Computed values

La4GeTeSe2 (I4/mmm, tetragonal) by SevenNet-0 (machine-learned potential) → volume 31 Å³ per atom
BaBF5 (Pmn21, orthorhombic), +1.5% biaxial strain in the (001) plane by HSE06 hybrid DFT → volume 14 Å³ per atom
Sr2MgPd4Sb3 (P-4m2), +1.2% biaxial strain in the (100) plane by DFT (PBEsol) → volume 23 Å³ per atom
Mg2ZrTaN4 (Cmmm, orthorhombic) by r2SCAN meta-GGA → volume 11 Å³ per atom
Cu8Si (I4/mmm) by PET-OMAD-S (machine-learned potential) → volume 11 Å³ per atom
FeSeO (P21/c), +2.4% biaxial strain in the (100) plane by r2SCAN meta-GGA → volume 12 Å³ per atom
PdAl8 (I4/mmm) by PET-MAD-S 1.6 (machine-learned potential) → volume 15 Å³ per atom
MoCu (Pmma, orthorhombic) by DFT-LDA → volume 13 Å³ per atom
Pt3Au (Pm-3m, cubic) by EAM (force field) → volume 16 Å³ per atom
H6VO3F3 (R3m, rhombohedral), at 1.5 GPa by DFT (PBEsol) → volume 9 Å³ per atom
LaAlH6 (R-3m, rhombohedral) by DFT (PBEsol) → volume 9 Å³ per atom
strontium indate (SrIn2O4) (Ama2, orthorhombic) by DFT (PBEsol) → volume 17 Å³ per atom; vs lab value: SrIn2O4 (Pnma): volume 13.10 Å³/atom (diffraction)
MgScAl6 (P4/mmm, tetragonal), -1% biaxial strain in the (001) plane by r2SCAN meta-GGA → volume 17 Å³ per atom
C10H12O8 (P-1, triclinic) by r²SCAN+D3(BJ) → volume 9 Å³ per atom; vs lab value: volume 9.93 Å³/atom (295 K, diffraction)
Sc5P4S (I4/mmm, tetragonal) by r²SCAN+rVV10 → volume 18 Å³ per atom
Ni7AuSn8 (P-3m1) by HSE06 hybrid DFT → volume 18 Å³ per atom